Computed values

vdW-DF-cx predicts that Fe2CoPd (P4/mmm, #123) ((001) biaxial strain, ε∥ = -4.5%, ε⊥ = 0) has a computed band-gap energy of 0.00 eV. DFT (PBE) predicts that wurtzite InAs (P63mc, #186) (remark: without LO-TO splitting) has a highest-frequency Γ mode without LO–TO splitting of 203 cm⁻¹. As measured, InAs (P63mc) has a highest zone-centre phonon of 217.2 cm⁻¹ (nanostructure, 78 K, Raman scattering). DFT (PBEsol) gives TaNbC2 (P-6m2, #187) ((0001) biaxial strain, ε∥ = +1.6%, ε⊥ = 0) a computed band-gap energy of 0.00 eV. PET-OMat-S (machine-learned potential) predicts that ZrCo3Si4 (Pmm2, #25) has a lowest optical phonon frequency at Γ (imaginary shown as negative) of -35.82 cm⁻¹.